Computed values

compound; symmetry; case; theory; remark; maximum zone-center phonon frequency (no LO-TO splitting) [1/cm]; expt.
W2MoO9; P-3m1; -; PBE; without LO-TO splitting; 1006; -
WSiO₄; F-43m, #216; -; PBEsol; without LO-TO splitting; 1066; -
Sr2NbTiO6; P4/mmm; -; SevenNet-l3i5 (machine-learned potential); without LO-TO splitting; 596; -
GaAlAsSb; P3m1, #156; -; optB88-vdW; without LO-TO splitting; 341; -
Rh₂AuAg; P2/m, #10; -; MACE-MPA-0 (machine-learned potential); without LO-TO splitting; 196; -
Mg₄As₂Se; P4/mmm, #123; -; MACE-MPA-0 (machine-learned potential); without LO-TO splitting; 255; -
MgY₂GeS₆; P-6m2, #187; -; PET-MAD-S 1.6 (machine-learned potential); without LO-TO splitting; 371; -
3R-calcium disilicide; -; (0001) plane strained biaxially by +2.4%; PBE; without LO-TO splitting; 380; unstrained CaSi2 (layered Zintl phase, R-3m): highest zone-centre phonon = 415 cm⁻¹ (powder, Raman spectroscopy)
L12-ordered CuAu₃; -; -; PBEsol; without LO-TO splitting; 167; -
Cd₂AsCl; P3m1, #156; under 6 GPa pressure; PBE+D3(BJ); without LO-TO splitting; 238; -
Sc₂AlGaSb₄; P4/mmm, #123; -; PET-MAD-S 1.6 (machine-learned potential); without LO-TO splitting; 220; -
Ag₃CuSn₄; P-3m1, #164; -; PET-OMat-S (machine-learned potential); without LO-TO splitting; 177; -
GeSi7; P-43m; -; MACE-MPA-0 (machine-learned potential); without LO-TO splitting; 411; -
Sc2Ru3Cu3C2; P-4m2; -; PBE; without LO-TO splitting; 663; -
WN (tungsten mononitride); P6₃mc, #186; -; MACE-MPA-0 (machine-learned potential); without LO-TO splitting; 472; -
ordered In₀.₇₅Ga₀.₂₅Se; P3m1, #156; -; PET-OMAD-S+D3(BJ) (machine-learned potential); without LO-TO splitting; 261; -
cubic zirconium mononitride; -; (001) plane strained biaxially by +3%; RPBE; without LO-TO splitting; 481; -
HfZr₂TiO₈; C222, #21; +0.8% axial strain in the [001] direction; r2SCAN; without LO-TO splitting; 817; -
Cs₃Rb₂Br₂I₃; I4/mmm, #139; -; PBEsol; without LO-TO splitting; 87; -
ordered Hg₀.₂₅Zn₀.₇₅Te; P3m1, #156; -; PBE+D3; without LO-TO splitting; 220; -
ordered PbS₀.₂₅Se₀.₇₅; Pmm2, #25; -; LDA; "doubtful; without LO-TO splitting"; 174; -
rock-salt indium(III) nitride; -; under 12 GPa pressure; GFN1-xTB (tight binding); without LO-TO splitting; 299; InN (F-43m): highest zone-centre phonon = 457 cm⁻¹ (film, Raman scattering)
HfAu₂; I4/mmm, #139; -; PBEsol; without LO-TO splitting; 149; -
GeBi₂Sb₂S₇; P3m1, #156; -; rVV10; without LO-TO splitting; 262; -